{"compound": "AgCoO2", "space_group": "#123", "method": "BLYP", "remark": "not the ground state", "computed band gap [eV]": 0.00}
{"compound": "WMo2Si6", "space_group": "#21", "system": "ε_[010] = -3%, uniaxial", "method": "PET-OMAD-S (machine-learned potential)", "energy relative to the unstrained cell [meV/atom]": 13.78, "uniaxial stress, positive in tension [GPa]": -11.73}
{"compound": "Pd2Te2SeS", "space_group": "#156", "method": "PBE+D3(BJ)", "volume [Å³/atom]": 20.6}
{"compound": "RuNi3GeSi3", "space_group": "Pm", "method": "PW91", "remark": "doubtful: it includes the strain energy of another functional's geometry", "formation energy [eV/atom]": -0.46}
{"compound": "InAlAsSb", "space_group": "R3m", "system": "-2.4% biaxial strain in the (0001) plane", "method": "PBE0", "computed smallest direct gap [eV]": 1.195}
{"compound": "LiTaS3", "space_group": "Amm2", "method": "LDA", "volume [Å³/atom]": 21.6}
{"compound": "Mn2IrCu", "space_group": "Pmmm", "system": "+1.2% uniaxial strain along [100]", "method": "PET-OMat-S (machine-learned potential)", "energy relative to the unstrained cell [meV/atom]": 1.085, "uniaxial stress, positive in tension [GPa]": 2.221}
{"compound": "SbTe4", "space_group": "#124", "method": "PET-OMAD-S (machine-learned potential)", "formation energy [eV/atom]": 0.04}
{"compound": "ZnGe3O7", "space_group": "C2", "method": "r2SCAN", "volume [Å³/atom]": 11.1}
{"compound": "Al4HfZrC5", "space_group": "#160", "system": "under biaxial strain of -1.5% in the (0001) plane", "method": "PBEsol", "density of states within about 0.4 eV of the Fermi level [states/eV per atom]": 0.168, "energy relative to the unstrained cell [meV/atom]": 8.217, "mean in-plane stress, positive in tension [GPa]": -7.612}
{"compound": "TaWCo6", "space_group": "P4/mmm", "system": "-3.6% uniaxial strain along [110], other dimensions held", "method": "PBE", "remark": "doubtful", "magnetic moment [μB/atom]": 0.05}
{"compound": "Au2In", "space_group": "Amm2", "method": "PET-OMat-S (machine-learned potential)", "remark": "without LO-TO splitting", "highest zone-center phonon [cm-1]": 150}
{"compound": "Ru2Ni", "space_group": "#129", "system": "+2% biaxial strain parallel to (100), zero out-of-plane strain", "method": "PBEsol", "density of states within about 0.2 eV of the Fermi level [states/eV per atom]": 1.327, "energy relative to the unstrained cell [meV/atom]": 19.91, "mean in-plane stress, positive in tension [GPa]": 12.35}
{"compound": "PbZnS2", "space_group": "P-6m2", "method": "rev-vdW-DF2", "hole mass (harmonic mean over directions) [m_e]": 1.361}
{"compound": "SnCd3Se3Te", "space_group": "#99", "method": "rev-vdW-DF2", "density of states within about 0.2 eV of the Fermi level [states/eV per atom]": 0.193}
{"compound": "anatase TiO2", "system": "initially C2/c", "method": "Buckingham (force field)", "volume [Å³/atom]": 11.3, "experiment": "volume 12.01 Å³/atom (diffraction)"}
{"compound": "M'-YTaO4", "space_group": "P2/c", "system": "at 10 GPa", "method": "MS2", "electron effective mass [m_e]": 1.76}
{"compound": "MoNiSi", "space_group": "#216", "system": "at the lattice parameters of NbNiSi", "method": "MACE-MPA-0 (machine-learned potential)", "longitudinal speed of sound in a polycrystal [km/s]": 5.867, "transverse speed of sound in a polycrystal [km/s]": 2.635, "elastic Debye temperature [K]": 358.3}
{"compound": "zincblende FeO", "system": "at the lattice parameters of ZnO", "method": "LDA", "elastic constant C12 [GPa]": 153.8, "elastic constant C44 [GPa]": 3.27, "largest spin moment on one atom [μB]": 3.656, "Poisson's ratio (Hill average)": 0.479, "longitudinal speed of sound in a polycrystal [km/s]": 5.814, "transverse speed of sound in a polycrystal [km/s]": 1.166, "experiment": "FeO (Fm-3m): ordered moment 4.03 μB (for Fe, for the composition Fe₀.₉₉O, at 8 K, by neutron diffraction, on a powder); unstrained FeO (rock salt, Fm-3m): longitudinal speed of sound 6.35 km/s (polycrystal), transverse speed of sound 3.06 km/s (polycrystal)"}
{"compound": "wurtzite AlSb", "space_group": "#186", "system": "uniaxial [0001] strain of -2.25%, laterally clamped", "method": "RPBE+D3", "remark": "without LO-TO splitting", "highest zone-center phonon [cm-1]": 333, "experiment": "unstrained AlSb (F-43m): highest zone-centre phonon 319 cm⁻¹ (infrared reststrahlen reflectivity)"}
{"compound": "InCu7O4", "space_group": "#12", "system": "+2.25% biaxial strain parallel to (001), zero out-of-plane strain", "method": "r2SCAN", "remark": "doubtful", "energy relative to the unstrained cell [meV/atom]": 7.556}
{"compound": "CuGaAsCl", "space_group": "I212121", "system": "-0.8% biaxial strain in the (100) plane", "method": "PBE", "computed smallest direct gap [eV]": 0.373}
{"compound": "InAl3As2N2", "space_group": "#5", "method": "PBEsol", "formation energy [eV/atom]": -0.57}
{"compound": "InGaP2", "space_group": "P3m1", "method": "LDA", "volume [Å³/atom]": 22.2}
{"compound": "InGaSe2", "system": "ultrathin sheet", "method": "WC", "remark": "without LO-TO splitting", "highest zone-center phonon [cm-1]": 272}
{"compound": "NiAuSn8", "space_group": "#21", "system": "under biaxial strain of +2% in the (001) plane", "method": "LDA", "remark": "doubtful", "energy relative to the unstrained cell [meV/atom]": 7.627}
{"compound": "low cristobalite (SiO2)", "method": "r2SCAN+rVV10", "volume [Å³/atom]": 13.5, "experiment": "volume 14.35 Å³/atom (diffraction)"}
{"compound": "BiSbSe3", "space_group": "R3m", "method": "r2SCAN", "remark": "doubtful: it includes the strain energy of another functional's geometry", "formation energy [eV/atom]": -0.33}
{"compound": "TaAl", "space_group": "#123", "method": "r2SCAN", "remark": "without LO-TO splitting", "highest zone-center phonon [cm-1]": 311}
{"compound": "Zn3SSe2", "space_group": "Immm", "method": "LDA", "density of states within about 0.2 eV of the Fermi level [states/eV per atom]": 0.314}
{"compound": "Li2GeTeO6", "space_group": "#146", "system": "under biaxial strain of -1.5% in the (11-20) plane", "method": "PBE+D3(BJ)", "electron effective mass [m_e]": 0.54}
{"compound": "Hf3Sn3N8", "space_group": "#146", "method": "BLYP", "remark": "doubtful: it includes the strain energy of another functional's geometry", "formation energy [eV/atom]": -0.65}